Cs3MgH5 (I4/mcm): calculated and measured properties

Lattice constant c: calculated: PBEsol 12.59 Å | lab: 12.695 Å (diffraction)
Volume: calculated: PBE 25.35 Å³/atom; r²SCAN+rVV10 23.67 Å³/atom; r2SCAN 24.57 Å³/atom | lab: 24.90 Å³/atom (diffraction)
Lattice constant a: calculated: PBEsol 8.152 Å | lab: 8.402 Å (diffraction)